Simulation summary

With PBEsol, we obtain for Ba2RhNbO6 (#225) a calculated band gap of 0.97 eV.
With PBEsol, we obtain for Cs3Rb3H3Br2Cl (#8) a calculated band gap of 3.07 eV.
With r2SCAN+rVV10, we obtain for MgCd4Te5 (#160) (+2.25% strain along [1-100], no Poisson relaxation) a calculated band gap of 1.29 eV.
Calculations on Sc4La3BiO12 (P1) (+2% biaxial strain in the (001) plane) with r2SCAN yield a calculated band gap of 3.92 eV.
Calculations on In4NAs2P (#156) with r2SCAN yield a calculated band gap of 0.00 eV.
With evGW0@r2SCAN, we obtain for Sr3Ga2O6 (I4/mmm) a calculated band gap of 3.14 eV.
Calculations on InAl4As2Sb3 (#8) (+2% [010] uniaxial strain) with CAM-B3LYP yield a calculated band gap of 4.35 eV.
Calculations on CaHfN2 (P4/nmm) with HSE06 yield a calculated band gap of 2.89 eV.
With r2SCAN+D3(BJ), we obtain for H2HgF4 (#12) (3 GPa) (remark: doubtful: two programs disagree under rVV10) a calculated band gap of 2.95 eV.
Calculations on LuCu2In (#225) (constrained to the LuAu2In lattice) with HSE06 yield a calculated band gap of 0.00 eV.
Calculations on NaPN2 (Fd-3m) with r2SCAN yield a calculated band gap of 0.91 eV.
Experiment gives unstrained Si (Fd-3m) a band gap of 1.11 eV (300 K). Calculations on Si (#12) (-1% [100] uniaxial strain) with mBJ yield a calculated band gap of 0.80 eV.
With HSE06, we obtain for LaCoH6 (#166) ((0001) plane strained biaxially by -0.5%) a calculated band gap of 3.13 eV.
Calculations on TaRuIrRh (#47) with HISS+SOC yield a calculated band gap of 0.00 eV.
As measured, Ta2C (hexagonal L'3 type, P63/mmc) has a band gap of 0 eV (a metal, no gap). Calculations on Ta2C (P-31m) with HSE06 yield a calculated band gap of 0.00 eV.
Measurements on Al0.4Ga0.6N (alloy, wurtzite, P63mc) find a band gap of 4.22 eV (film, 295 K, optical transmission). With evGW@r2SCAN, we obtain for Ga3Al2N5 (#44) a calculated band gap of 4.49 eV.
Calculations on SrPb3S4 (#221) with HSE06 yield a calculated band gap of 0.81 eV.
Calculations on Na2TiTeO6 (#146) with M05 yield a calculated band gap of 5.44 eV.
Calculations on Ga3Al5 (#65) with HISS+SOC (remark: doubtful: it relaxed to a cell whose proportions differ from the given one's by over 8%) yield a calculated band gap of 0.00 eV.
With LDA, we obtain for HgMg3Te2Se2 (Amm2) a calculated band gap of 0.81 eV.
Calculations on Ag4NiAu (#123) with HISS yield a calculated band gap of 0.00 eV.
Calculations on La2ScInN4 (#123) with HSE06 yield a calculated band gap of 0.00 eV.
With PBEsol+DMFT, we obtain for MnAl2 (#123) (constrained to the MnGa2 lattice) a calculated band gap of 0.00 eV.
With HSE12s, we obtain for Eu2Cu2In (#71) a calculated band gap of 0.00 eV.